Experiment gives bulk GeS (Pnma) a smallest direct gap of 1.59 eV (single crystal, 295 K, photoreflectance). Calculations on a 2D sheet of orthorhombic GeS (2 layers) with HSE06@PBE yield a calculated smallest direct gap of 2.115 eV.
With rev-vdW-DF2, we obtain for a sheet of PtS2 (P-3m1) (5 layers) a calculated smallest direct gap of 0.909 eV.
When bulk CuGaTe2 (chalcopyrite, I-42d) is measured, the band gap is 1.24 eV. Calculations on the (110) face of chalcopyrite CuGaTe2 (8.5 Å film) with HSE03 yield a calculated smallest direct gap of 1.708 eV.
Calculations on a sheet of Bi2SSeTe (R3m) (2 layers) with HSE06@PBE yield a calculated smallest direct gap of 1.293 eV.
With HSE06@PBE, we obtain for a sheet of GeS2 (P42/nmc) (1 layer) a calculated smallest direct gap of 2.780 eV.
Calculations on the (010) face of orthorhombic Cd3SeTe2 (Imm2) (6.7 Å film) with GGA-PBEsol yield a calculated smallest direct gap of 1.468 eV.
With HSE03, we obtain for trigonal Pb3STe2 (P-3m1) a calculated smallest direct gap of 1.029 eV.
As measured, bulk InGaS3 (P61) has a band gap of 2.73 eV (imaging spectroscopic ellipsometry). Calculations on the (11-20) face of rhombohedral InGaS3 (R3c) (9.5 Å film) with HSE06@PBE yield a calculated smallest direct gap of 1.917 eV.
Measurements on Mg0.5Zn0.5O (alloy, P63mc) find a band gap of 4.5 eV (film). With PBE0@PBE, we obtain for the (11-20) face of rhombohedral ordered Mg0.5Zn0.5O (R-3m) (6.0 Å film) a calculated smallest direct gap of 3.512 eV.
With HSEsol, we obtain for the (11-20) face of rhombohedral ordered Mg0.75Zn0.25O (R-3m) (4.5 Å film) a calculated smallest direct gap of 2.103 eV.
Calculations on the (11-20) surface of CdZnTe2 (P3m1) (9.0 Å film) with HSE yield a calculated smallest direct gap of 2.520 eV.
Calculations on a slab cut parallel to the (010) plane of PbCO3 (about 8 Å thick, with Se for the outermost O) with HSE06@PBE yield a calculated smallest direct gap of 2.728 eV.